HSEsol gives a sheet of Ga1 Se1 (at the lattice parameters of GaS) a theoretical minimum vertical band gap of 3.628 eV.
PET-OMat-S (machine-learned potential) predicts that In4 P3 Sb1 (No. 215) (+0.8% (001) biaxial strain) has a cell volume per atom of 29.1 Å³/atom.
LDA predicts that Pb1 S2 Zn1 (No. 156) (remark: without LO-TO splitting) has a highest optical phonon frequency at Γ of 324 1/cm.
mBJ gives Hf1 O8 Ti1 Zr2 (No. 35) a m_e* of 1.42 m_e.
PBEsol+SOC predicts that Te (No. 12) (external pressure of 1 GPa) (remark: doubtful: the k-mesh, or the interpolation on it, may be too coarse) has a N(E) within ~0.4 eV of E_F of 0.485 states/eV per atom.
r²SCAN predicts that Cd4 Hg1 Te5 (No. 44) (uniaxial strain ε = +1.5% along [100]) has a maximum distance from Cd to its first-shell neighbors of 2.849 angstrom and an average Poisson strain of -0.509 %.
PBEsol gives hexagonal La2O3 (P-3m1) a cell volume per atom of 16.1 Å³/atom. As measured, La2O3 (Ia-3) has a volume of 18.62 Å³/atom (diffraction).
PBE predicts that Mg2ZnO3 (C2/m) (-3% biaxial strain in the (010) plane) has a maximum distance from Zn to its first-shell neighbors of 2.164 angstrom and a strain component in the direction normal to (010) of 1.917 %.